At the r2SCAN level, V2MgO4 (space group I41/amd, no. 141) shows a magnetic polarization J of 0.00 T.
At the r2SCAN level, perovskite VMnO3 shows a magnetic polarization J of 0.00 T and an energy of the lowest non-ferromagnetic order relative to the ferromagnetic state of -57 meV per magnetic atom.
According to r2SCAN, VF3 (space group Imma, no. 74) has a magnetic polarization J of 0.40 T and an energy of the lowest non-ferromagnetic order relative to the ferromagnetic state of 13 meV per magnetic atom.
At the r2SCAN level, ZrLaSiH (space group P4/nmm, no. 129) shows a magnetic polarization J of 0.00 T and a magnitude of the spin polarization at the Fermi level of 0.0 %.
According to r2SCAN+U+rVV10, CoCs2Cl6 (space group I4/mmm, no. 139) (remark: the magnetic order is undecided) has a magnetic polarization J of 0.00 T.
At the r2SCAN level, ReTiBa2O6 (space group P63mc, no. 186) shows a magnetic polarization J of 0.00 T and an energy of the lowest non-ferromagnetic order relative to the ferromagnetic state of -97 meV per magnetic atom.
At the r2SCAN+U level, TiFe3O6 (space group P1, no. 1) shows a magnetic polarization J of 0.99 T and an energy of the lowest non-ferromagnetic order relative to the ferromagnetic state of -83.5 meV per magnetic atom.
At the r2SCAN level, InAu2Pa2 (space group P4/mbm, no. 127) shows a magnetic polarization J of 0.00 T and a magnitude of the spin polarization at the Fermi level of 0.0 %.
At the r2SCAN+rVV10 level, VI3 (space group Cmcm, no. 63) shows a magnetic polarization J of 0.00 T. Experiment gives VI3 (R-3) a saturation moment per atom of 0.3 μB (magnetization).
According to r2SCAN+rVV10, Fe2Cl7 (space group P-31m, no. 162) has a magnetic polarization J of 0.43 T.
At the r2SCAN level, C1b RhMnSb shows a magnetic polarization J of 0.76 T and a magnitude of the spin polarization at the Fermi level of 5 %. As measured, it has a saturation moment per atom of 1.21 μB (C1_b half-Heusler).
According to r2SCANh, CoLaO3 (space group P-1, no. 2) has a magnetic polarization J of 0.41 T and an energy of the lowest non-ferromagnetic order relative to the ferromagnetic state of 24 meV per magnetic atom. Experiment gives CoLaO3 (phase not stated) a saturation moment per atom of 0.14 μB (epitaxial film under tensile strain).
At the r2SCAN+U level, Fe3O2F5 (space group C2221, no. 20) shows a magnetic polarization J of 0.00 T and an energy of the lowest non-ferromagnetic order relative to the ferromagnetic state of -173.4 meV per magnetic atom.
At the r2SCAN+U level, NiVO3 (space group P-1) shows a magnetic polarization J of 0.00 T.
At the r2SCAN level, TcFe2ZnO6 (space group R3, no. 146) shows a magnetic polarization J of 0.79 T.
At the r2SCAN+U level, Fe3VO6 (space group C2/m) shows a magnetic polarization J of 0.21 T and an energy of the lowest non-ferromagnetic order relative to the ferromagnetic state of -142.2 meV per magnetic atom.
According to r2SCAN+U, Fe5O6 (space group P-1, no. 2) has a magnetic polarization J of 0.00 T and an energy of the lowest non-ferromagnetic order relative to the ferromagnetic state of -93 meV per magnetic atom.
At the r2SCAN+U level, ReCrNa2O6 (space group Fm-3m, no. 225) shows a magnetic polarization J of 0.00 T.
According to r2SCAN+rVV10, cubic double perovskite NbCrSr2O6 has a magnetic polarization J of 0.00 T.
According to r2SCAN, K2RuTaO6 (space group P63/mmc) has a magnetic polarization J of 0.00 T and an energy of the lowest non-ferromagnetic order relative to the ferromagnetic state of -161 meV per magnetic atom.
According to r2SCAN+U, TiNi2Ag2O5 (space group Pm, no. 6) has a magnetic polarization J of 0.00 T and an energy of the lowest non-ferromagnetic order relative to the ferromagnetic state of -12 meV per magnetic atom.
According to r2SCAN+rVV10, CoCsCl3 (space group P63/mmc, no. 194) (remark: the magnetic order is undecided) has a magnetic polarization J of 0.00 T.
At the r2SCAN+U level, ZrMnRbF6 (space group F-43m, no. 216) shows a magnetic polarization J of 0.00 T.
According to r2SCAN+U, perovskite MoCaO3 has a magnetic polarization J of 0.00 T.